Computed values

When AlGa2InAs4 [P-4m2] (uniaxially strained by -3.6% along [100]) is calculated with PBE+D3(BJ) (remark: without LO-TO splitting), the highest optical phonon frequency at Γ is 382 1/cm.
We ran GGA-PBE on ordered ZnS0.5Te0.5 [R3m] (uniaxially strained by +0.75% along [0001]) (remark: without LO-TO splitting) and found that its highest optical phonon frequency at Γ is 279 1/cm.
We ran r²SCAN on ZnTe (+0.8% (001) biaxial strain) (remark: without LO-TO splitting) and found that its highest optical phonon frequency at Γ is 174 1/cm. Measurements on unstrained ZnTe (zinc blende, F-43m) find a highest zone-centre phonon of 177 cm⁻¹ (single crystal, 300 K, off-resonance Raman).
We ran LDA on ordered Hf0.5Zr0.5O2 [P-4m2] (+1.5% (001) biaxial strain) (remark: without LO-TO splitting) and found that its highest optical phonon frequency at Γ is 663 1/cm.
We ran PBE+D3(BJ) on SiTe2 [P-3m1] (same cell size and shape as VTe2) (remark: without LO-TO splitting) and found that its highest optical phonon frequency at Γ is 294 1/cm.
When cubic PbTiO3 [Pm-3m] is calculated with MACE-MPA-0 (machine-learned potential) (remark: without LO-TO splitting), the highest optical phonon frequency at Γ is 458 1/cm. In experiments on PbTiO3 (tetragonal, P4mm), the highest zone-centre phonon is 794 cm⁻¹ (single crystal, A1(LO3) mode, Raman).
When ZrNbN2 [P-6m2] (+4.5% uniaxial strain along [11-20], other dimensions held) is calculated with GGA-PBE (remark: without LO-TO splitting), the highest optical phonon frequency at Γ is 598 1/cm.
We ran PBE+D3 on ZnMg2O3 [P-3m1] (uniaxially strained by -3% along [0001]) (remark: without LO-TO splitting) and found that its highest optical phonon frequency at Γ is 618 1/cm.
When TaNbIr2 [P4/mmm] (+1.6% biaxial strain in the (001) plane, other dimensions held) is calculated with MACE-MPA-0 (machine-learned potential) (remark: without LO-TO splitting), the highest optical phonon frequency at Γ is 183 1/cm.
When ordered CsI0.5Br0.5 [Fm-3m] is calculated with r²SCAN (remark: without LO-TO splitting), the highest optical phonon frequency at Γ is 70 1/cm.
We ran MACE-MPA-0 (machine-learned potential) on PbCa2BaSe [P4/mmm] (remark: without LO-TO splitting) and found that its highest optical phonon frequency at Γ is 214 1/cm.
We ran MACE-MPA-0 (machine-learned potential) on CuBa2HgO4 [P4/mmm] (+3% (001) biaxial strain) (remark: without LO-TO splitting) and found that its highest optical phonon frequency at Γ is 587 1/cm.
We ran PET-OMat-S (machine-learned potential) on CoPdGeSi [Pmn21] (remark: without LO-TO splitting) and found that its highest optical phonon frequency at Γ is 415 1/cm.
When ordered Sc0.5In0.5N [R-3m] (pressure: 6 GPa) is calculated with GGA-PBE (remark: without LO-TO splitting), the highest optical phonon frequency at Γ is 588 1/cm.
When Mo2S3Se [P3m1] (-3% uniaxial strain along [1-100]) is calculated with PBE+D3(BJ) (remark: without LO-TO splitting), the highest optical phonon frequency at Γ is 466 1/cm.
When SiGe5 [I-4m2] is calculated with LDA (remark: without LO-TO splitting), the highest optical phonon frequency at Γ is 402 1/cm.